formula; symmetry; functional; result; measured
USAs; P4/nmm, #129; r²SCAN; "mean density of states in a window of roughly ±0.2 eV centred on E_F 0.615 states/eV per atom; spin polarisation of the electronic states near the Fermi level 75.55 %; max. atomic spin moment m_s 2.382 μ_B"; ordered moment 1.24 μB (for U, by neutron scattering)
Pd3Al; Pm-3m; LDA; "mean density of states in a window of roughly ±0.2 eV centred on E_F 0.782 states/eV per atom; mean Fermi velocity ⟨v_F⟩ 3.612 10⁵ m/s"; -